Formula, Symmetry, Case, Theory, Remark, Result, experiment
ZrBr3, P6_3/mcm, "Ti at the Zr position, doped with 25% titanium", PBE+D3(BJ), doubtful, net spin moment of the cell 0.667 μB; largest spin moment on one atom 0.530 μB, -
hexagonal diamond Sn(10-10) slab, P6_3/mmc, "H-passivated thin film, t = 8.0 Å", PET-OMat-S (machine-learned potential), -, surface energy relative to the bulk and H2 molecules 0.362 J/m², -
Zr6CN5(010) slab, Cmmm, 20.6 Å thick layer, MACE-MPA-0 (machine-learned potential), -, surface energy 1.45 J/m2, -
hexagonal HfB2, -, -, PET-OMAD-S (machine-learned potential), -, volume 9.8 Å³/atom, volume 9.90 Å³/atom (diffraction)